First-principles data

With hybrid DFT (HSE06), we obtain for Ga₂O₇Si₂ in #14 a mean atomic volume of 11 Å3/atom. With hybrid DFT (HSE06), we obtain for Cu₂RbS₄Ta in #40 a mean atomic volume of 25 Å3/atom. With r²SCAN+rVV10, we obtain for AlInMgS₄ in #156 a mean atomic volume of 22 Å3/atom. Calculations on Ga4GeSb2Te in I-42m with r²SCAN+rVV10 yield a mean atomic volume of 27 Å3/atom. Calculations on CaIn₂Pt in #63 with DFT (r2SCAN) yield a mean atomic volume of 23 Å3/atom. With r²SCANh, we obtain for dysprosium oxysulfide in #164 a mean atomic volume of 16 Å3/atom. As measured, CaSnO3 (Pnma) has a volume of 12.42 Å³/atom (diffraction). Calculations on orthorhombic calcium metastannate with hybrid DFT (HSE06) yield a mean atomic volume of 12 Å3/atom. With DFT (r2SCAN), we obtain for OPdY₃ in #63 a mean atomic volume of 21 Å3/atom. Measurements on SiP2 (Pa-3) find a volume of 15.36 Å³/atom (diffraction). With r²SCAN+rVV10, we obtain for o-silicon diphosphide in #55 a mean atomic volume of 21 Å3/atom. With DFT (r2SCAN), we obtain for Y4SiS3 in I4/mmm a mean atomic volume of 22 Å3/atom. In experiments on WSe2 (P63/mmc), the volume is 20.15 Å³/atom (diffraction). Calculations on 2H-tungsten(IV) selenide in #194 with r²SCAN+rVV10 yield a mean atomic volume of 21 Å3/atom. Experimentally, RhSb2 (P21/c) has a volume of 21.58 Å³/atom (diffraction). Calculations on RhSb2 in P21/c with DFT (r2SCAN) yield a mean atomic volume of 22 Å3/atom.